{"compound": "orthorhombic SO2", "space_group": "P2_12_12_1", "system": "+1.5% shear strain between [001] and [010]", "experiment": "unstrained SO2 (Aea2): highest zone-centre phonon 1322 cm⁻¹ (infrared absorption)", "method": "HSE06+D3", "remark": "without LO-TO splitting", "top zone-centre optical mode [cm⁻¹]": 1364}
{"compound": "rhombohedral ordered GaAs0.75Sb0.25", "space_group": "R3m", "method": "LDA", "remark": "without LO-TO splitting", "top zone-centre optical mode [cm⁻¹]": 268}
{"compound": "tetragonal AlB3N4", "space_group": "P-4m2", "system": "-1.5% uniaxial strain along [110]", "method": "r2SCAN", "remark": "without LO-TO splitting", "top zone-centre optical mode [cm⁻¹]": 1192}
{"compound": "BaPtP2", "space_group": "P2/m", "method": "PBEsol", "remark": "without LO-TO splitting", "top zone-centre optical mode [cm⁻¹]": 388}
{"compound": "cubic AlCuAgIr", "space_group": "F-43m", "method": "r2SCAN", "remark": "without LO-TO splitting", "top zone-centre optical mode [cm⁻¹]": 280}
{"compound": "rhombohedral Ga4BP5", "space_group": "R3m", "method": "PBEsol", "remark": "without LO-TO splitting", "top zone-centre optical mode [cm⁻¹]": 717}
{"compound": "trigonal Ir4Cu3Ge2", "space_group": "P-3m1", "system": "on the lattice of Cu3Co4Ge2", "method": "PBEsol", "remark": "without LO-TO splitting", "top zone-centre optical mode [cm⁻¹]": 333}
{"compound": "CuIn2AsSe2", "space_group": "I-4m2", "method": "MACE-MPA-0 (machine-learned potential)", "remark": "without LO-TO splitting", "top zone-centre optical mode [cm⁻¹]": 214}
{"compound": "rhombohedral NiSrF6", "space_group": "R-3", "system": "on the lattice of CaNiF6", "method": "r2SCAN", "remark": "without LO-TO splitting", "top zone-centre optical mode [cm⁻¹]": 668}
{"compound": "trigonal Na2CsI3", "space_group": "P-3m1", "method": "PBEsol", "remark": "without LO-TO splitting", "top zone-centre optical mode [cm⁻¹]": 158}
{"compound": "orthorhombic PtTe2", "space_group": "Pnnm", "method": "PBEsol", "remark": "without LO-TO splitting", "top zone-centre optical mode [cm⁻¹]": 164}
{"compound": "AlV2C MAX phase", "space_group": "P6_3/mmc", "system": "+3% uniaxial strain along [1-100]", "method": "PET-MAD-S 1.6 (machine-learned potential)", "remark": "without LO-TO splitting", "top zone-centre optical mode [cm⁻¹]": 697}